Calculated properties

Calculations on CsMg2Sn2As3 (Pmmm) with PET-MAD-S 1.6 (machine-learned potential) yield an average volume per atom of 30.1 Å3/atom. With DFT-PBEsol, we obtain for monoclinic As5GaIn5N (Cm, no. 8) (pressure: 6 GPa) an average volume per atom of 22.8 Å3/atom. With MACE-MPA-0 (machine-learned potential), we obtain for rhombohedral Al3PtW2 (R-3m, no. 166) an average volume per atom of 14.4 Å3/atom. Calculations on trigonal BaO6PPd (P312, no. 149) with DFT-r2SCAN yield an average volume per atom of 13.5 Å3/atom. With PET-OMat-S (machine-learned potential), we obtain for cubic Pb3Se4Zn (P-43m, no. 215) an average volume per atom of 35.9 Å3/atom. With DFT-HSE06, we obtain for rhombohedral Ge4Si (R-3m, no. 166) (pressure: 1.5 GPa) an average volume per atom of 21.9 Å3/atom. With DFT-HSE06, we obtain for chalcopyrite copper aluminum diselenide an average volume per atom of 21.9 Å3/atom. Measurements on it find a volume of 21.54 Å³/atom (diffraction). Calculations on trigonal sodium hexafluorohafnate (P-31m, no. 162) with MS-B86bl yield an average volume per atom of 14.7 Å3/atom. Calculations on RuAl2B2 (P4/mbm) with SevenNet-0 (machine-learned potential) yield an average volume per atom of 10.3 Å3/atom. Calculations on rhombohedral AlGa6N6Sb (R3m, no. 160) with DFT-r2SCAN yield an average volume per atom of 13.6 Å3/atom. Calculations on tetragonal lutetium niobate (I41/amd, no. 141) with SevenNet-l3i5+D3(BJ) (machine-learned potential) yield an average volume per atom of 14.0 Å3/atom. With DFT-r2SCAN, we obtain for orthorhombic AsAu2Cs4P (Amm2, no. 38) an average volume per atom of 36.2 Å3/atom. Calculations on monoclinic Ag6InNi3Sb (Cm, no. 8) (uniaxial [010] strain of +1%) with DFT-r2SCAN yield an average volume per atom of 16.2 Å3/atom. Calculations on tetragonal Al4LuNb2 (I4/mmm, no. 139) ((001) biaxial strain, ε = +3%) with DFT-r2SCAN yield an average volume per atom of 18.8 Å3/atom. With r²SCAN+D3(BJ), we obtain for rhombohedral arsenic ((0001) biaxial strain, ε = +1.2%) an average volume per atom of 21.6 Å3/atom. Measurements on unstrained As (R-3m) find a volume of 21.30 Å³/atom (4 K, diffraction). With SCAN, we obtain for tetragonal iridium disulfide (P42/mnm, no. 136) an average volume per atom of 17.2 Å3/atom. Measurements on IrS2 (Pnma) find a volume of 16.54 Å³/atom (diffraction). With DFT-HSE06, we obtain for hexagonal TaTi5 (P-62m, no. 189) (uniaxial [0001] strain of -1.2%) an average volume per atom of 17.3 Å3/atom. Calculations on trigonal CLu2N2O2 (P-3m1, no. 164) with DFT-PBEsol yield an average volume per atom of 13.0 Å3/atom. Calculations on orthorhombic Nb6O16Pb (Amm2, no. 38) with MACE-MPA-0 (machine-learned potential) yield an average volume per atom of 13.7 Å3/atom. With DFT-r2SCAN, we obtain for cubic In3S4 (Fd-3m, no. 227) an average volume per atom of 24.1 Å3/atom. When In3S4 (Fd-3m) is measured, the volume is 22.02 Å³/atom (diffraction). Calculations on hexagonal GaSnTi4 (P-6m2, no. 187) with DFT-PBEsol yield an average volume per atom of 16.7 Å3/atom. With DFT-PBEsol, we obtain for tetragonal Al2Ga3N2Sb3 (I-4m2, no. 119) an average volume per atom of 19.9 Å3/atom. With AM05, we obtain for rhombohedral LaO6Sr2Ta (R-3, no. 148) an average volume per atom of 15.2 Å3/atom. With PET-OMat-S (machine-learned potential), we obtain for EuSe2 (P4/nmm) an average volume per atom of 25.0 Å3/atom.